With LDA, we obtain for Ti2CrN3(10-10) surface (space group P-3m1) (10.3 Å thick) a calculated band gap of 0.00 eV.

Calculations on ordered Hf0.5Zr0.5GeS (space group P4mm) with r2SCAN yield a density of states within about 0.4 eV of the Fermi energy of 0.171 states/eV per atom.

With PBE, we obtain for IrCo(10-10) surface (space group P63/mmc) (9.2 Å thick) (remark: not the ground state) a surface energy γ of 2.27 J/m².

With PET-OMat-S (machine-learned potential), we obtain for a Mo_Ta center in TaV4Cr (space group F-43m) (1 out of 4) a substitution energy E_sub of 0.39 eV.

Measurements on In0.5Al0.5P (alloy, F-43m) find a smallest direct gap of 2.61 eV (film, 6e+17 carriers per cm³, p-type cladding layer in laser structure, photoreflectance). Calculations on a Sn_In center in ordered In0.5Al0.5P (space group P-4m2) (25% Sn substitution) with LAK yield a calculated maximum bandgap in the neighbourhood of the Fermi energy of 1.376 eV and a calculated energy gap between occupied and unoccupied states of 0.000 eV.

Calculations on LiPdGaCl6 (space group P-31c) with PBEsol yield a density of states within about 0.4 eV of the Fermi energy of 0.483 states/eV per atom.

Calculations on a neutral Si_Ge center (site 1 of 3) in ordered Ge1.5Si1.5N4 (space group Cc) (28-atom supercell, elemental reference states) with WC (remark: doubtful: it includes the strain energy of another functional's geometry) yield a defect formation energy of -2.38 eV.

With PBE0, we obtain for the (0001) surface of 4H-Ge (space group P63/mmc) (19.7 Å film, hydrogen-capped) a conduction band minimum below the vacuum level of 3.46 eV.

Experimentally, TaNO (P21/c) has a volume of 10.66 Å³/atom (diffraction). With PBE, we obtain for β-TaNO a volume per atom of 10.7 Å³ per atom.

Calculations on ordered AlSb0.6As0.4 (space group Imm2) with BLYP+D3(BJ) yield a calculated band gap of 1.17 eV.

With LDA, we obtain for the (010) surface of InGa2P2As (space group Cm) (8.0 Å film) a conduction band minimum below the vacuum level of 4.24 eV.

Calculations on K2HgO2(100) surface (space group I4/mmm) (7.8 Å thick) with PBE yield an ionisation energy of 2.77 eV.

With HSE06, we obtain for the (110) surface of In2BrI (space group Amm2) (9.8 Å film) a calculated direct gap Eg,dir of 1.966 eV.

With BLYP, we obtain for Hf2Pd(100) surface (space group I4/mmm) (6.5 Å thick) a density of states within about 0.2 eV of the Fermi energy of 0.700 states/eV per atom.

With PBE, we obtain for CoNiSi4 (space group P4/mmm) a density of states within about 0.4 eV of the Fermi energy of 0.193 states/eV per atom.

With PBE, we obtain for a (100) film of magnesium fluoride (MgF2) (thickness ≈ 9 Å, H substituted for the outermost F) a calculated direct gap Eg,dir of 5.148 eV.